Mg and Ge co-doped wurtzite AlN (16.7% and 16.7% of cation sites, respectively), 0 GPa, Al₃₂Mg₈Ge₈N₄₈ quasirandom supercell, single configuration
functional: r2SCAN+rVV10
remark: not checked against measurements
a lattice parameter: 3.147 Å
c-axis lattice constant: 5.047 Å

polar orthorhombic (Pca21) HfO2 with Ta on 12.5% of the cation sites and compensating vacancies on 3.12% of the cation sites, stress-free, one quasi-random Hf27Ta4O64 cell
functional: PBEsol
remark: not checked against measurements
a lattice parameter: 5.213 Å
b lattice parameter: 4.994 Å
c-axis lattice constant: 5.033 Å

ZrO₂:Ba (Pca2₁, 3.12% cation-site substitution, 1.56% of O sites vacant for charge balance), (111)-oriented film at +1% biaxial strain, single Zr₃₁BaO₆₃ special quasirandom structure
functional: r2SCAN+rVV10
remark: not checked against measurements
a lattice parameter: 5.315 Å
b lattice parameter: 5.083 Å
c-axis lattice constant: 5.124 Å

anatase phase of TiO₂, pseudomorphic (101) layer, biaxial strain ε∥ = 0%, I41/amd, indexed on the ideal anatase cell
functional: LDA
remark: not checked against measurements
unit cell parameter a: 3.742 Å
b-axis lattice constant: 3.742 Å
c lattice parameter: 9.461 Å
V/f.u.: 33.13 Å3

AlN in the zinc blende structure with zinc occupying 2.08% of the cation sites and oxygen 2.08% of the anion sites, 0 GPa, Al₄₇ZnN₄₇O quasirandom supercell, single configuration
functional: PBEsol
remark: not checked against measurements
a lattice parameter: 4.380 Å

ZrO₂:Sc (Pca2₁, 12.5% cation-site substitution, 3.12% of O sites vacant for charge balance), 0 GPa, Zr₂₈Sc₄O₆₂ quasirandom supercell, single configuration
functional: HSE06
remark: not checked against measurements; the polar phase is strongly distorted
a lattice parameter: 5.234 Å
b lattice parameter: 5.060 Å
c-axis lattice constant: 5.099 Å

wurtzite AlN doped with 25% B on the cation sites, with the dopants aligned in continuous columns along the c axis, Al₃₆B₁₂N₄₈ supercell, cell shape and volume relaxed to zero stress
functional: LDA
remark: not checked against measurements
a lattice parameter: 2.963 Å
c-axis lattice constant: 4.722 Å

Ruddlesden-Popper Sr4Ti3O10 with 2 Al for Ti and 1 O vacancy in 2 formula units, lowest arrangement found, stress-free, space group Amm2, the ideal Ruddlesden-Popper cell's axes a ≤ b
functional: r2SCAN+rVV10
remark: not checked against measurements
unit cell parameter a: 3.839 Å
b-axis lattice constant: 3.839 Å
c lattice parameter: 28.105 Å
V/f.u.: 207.15 Å3
avg. ∠M–X–M (X = anion linking MX₆ octahedra): 172.3 deg

Zr₃NiO [Cmcm, No. 63], cell edges ordered a < c < b
functional: r2SCAN
unit-cell parameter a: 3.336 Å
b lattice parameter: 10.942 Å
c lattice constant: 8.787 Å

layered hexagonal Al₀.₈₃Sc₀.₁₇N doped with 2.08 cat% In, held flat, 0 GPa, Al₃₉Sc₈InN₄₈ quasirandom supercell, single configuration
functional: r2SCAN
remark: not checked against measurements
a lattice parameter: 3.373 Å
c-axis lattice constant: 4.240 Å

coherent, periodic multilayer of rock-salt-type MgO and CaO with layers parallel to (110), period of 1 + 1 cation planes, relaxed to zero stress, P4/mmm symmetry, axes apc ≤ bpc
functional: r2SCAN+rVV10
remark: not checked against measurements
unit cell parameter a: 4.541 Å
b-axis lattice constant: 4.541 Å
c lattice parameter: 4.534 Å
V/f.u.: 23.38 Å3

layered hexagonal AlN doped with 33.3 cat% In, held flat, in-plane lattice fixed to that of wurtzite (0001) at -2% biaxial strain, one Al₃₂In₁₆N₄₈ special quasirandom structure
functional: LDA
remark: not checked against measurements
a lattice parameter: 3.155 Å
c-axis lattice constant: 5.284 Å

rutile-structured TiO₂ with 2 gallium substituted for titanium and 1 missing oxygen atom per 8 formula units, lowest-energy configuration found, (001) film under -2% biaxial strain, space group Cm, ideal rutile axes with a ≤ b
functional: LDA
remark: not checked against measurements
unit cell parameter a: 4.459 Å
b-axis lattice constant: 4.459 Å
c lattice parameter: 2.991 Å
V/f.u.: 29.72 Å3
largest departure of a unit-cell angle from 90°: 1.8 deg

polar orthorhombic (Pca21) Hf0.5Zr0.5O2 with Sc on 3.12% of the cation sites and P on 3.12% of the cation sites, stress-free, one quasi-random Hf15Zr15ScPO64 cell
functional: LDA
remark: not checked against measurements
a lattice parameter: 5.202 Å
b lattice parameter: 4.993 Å
c-axis lattice constant: 5.020 Å

GaN in the NaCl (B1) structure containing 4.17% indium on the metal sites, 0 GPa, Ga₄₆In₂N₄₈ quasirandom supercell, single configuration
functional: r2SCAN
remark: not checked against measurements
a lattice parameter: 4.240 Å

LiRuSn4 [I4/mcm]
functional: r2SCAN
unit-cell parameter a: 6.669 Å
c lattice constant: 11.174 Å
measured: a = 6.626, c = 11.17 Å (diffraction)

wurtzite AlN with Ca on 12.5% of the cation sites and compensating vacancies on 4.17% of the N sites, 0 GPa, Al₄₂Ca₆N₄₆ quasirandom supercell, single configuration
functional: PBEsol
remark: not checked against measurements
a lattice parameter: 3.186 Å
c-axis lattice constant: 5.016 Å

Lu₄Ni₁₃C₄ [Cmmm, No. 65], c < a < b setting
functional: r2SCAN
unit-cell parameter a: 11.555 Å
b lattice parameter: 11.824 Å
c lattice constant: 3.789 Å

NaBa₂O [Cmme, No. 67], cell edges ordered a < c < b
functional: r2SCAN
remark: without dispersion, so weakly bound layers or chains may lie too far apart
unit-cell parameter a: 6.590 Å
b lattice parameter: 15.445 Å
c lattice constant: 7.146 Å

perovskite SrTiO3 with 1 Zn for Ti and 2 Ta for Ti in 8 formula units, lowest arrangement found, stress-free, space group P1, pseudocubic axes a ≤ b ≤ c
functional: PBEsol
remark: not checked against measurements
unit cell parameter a: 3.905 Å
b-axis lattice constant: 3.913 Å
c lattice parameter: 3.971 Å
V/f.u.: 60.68 Å3
avg. ∠M–X–M (X = anion linking MX₆ octahedra): 168.3 deg
largest departure of a unit-cell angle from 90°: 0.1 deg

Zn and Nb co-doped wurtzite GaN (8.33% and 4.17% of cation sites, respectively), 0 GPa, Ga₄₂Zn₄Nb₂N₄₈ quasirandom supercell, single configuration
functional: PBEsol
remark: not checked against measurements
a lattice parameter: 3.199 Å
c-axis lattice constant: 5.201 Å

orthorhombic Pca2₁ Hf₀.₂₅Zr₀.₇₅O₂, 0 GPa, Zr₂₄Hf₈O₆₄ quasirandom supercell, single configuration
functional: r2SCAN
a lattice parameter: 5.276 Å
b lattice parameter: 5.061 Å
c-axis lattice constant: 5.088 Å

rutile TiO₂ with 5 Ti replaced by Hf in a supercell of 8 formula units, one fully relaxed SQS cell, Imm2, axes of the ideal rutile cell, a ≤ b
functional: LDA
remark: not checked against measurements
unit cell parameter a: 4.718 Å
b-axis lattice constant: 4.718 Å
c lattice parameter: 3.090 Å
V/f.u.: 34.40 Å3
largest departure of a unit-cell angle from 90°: 0.6 deg

polar orthorhombic (Pca21) ZrO₂ with Mg on 3.12% of the cation sites and Nb on 6.25% of the cation sites, 0 GPa, Zr₂₉Nb₂MgO₆₄ quasirandom supercell, single configuration
functional: LDA
remark: not checked against measurements
a lattice parameter: 5.203 Å
b lattice parameter: 4.999 Å
c-axis lattice constant: 5.020 Å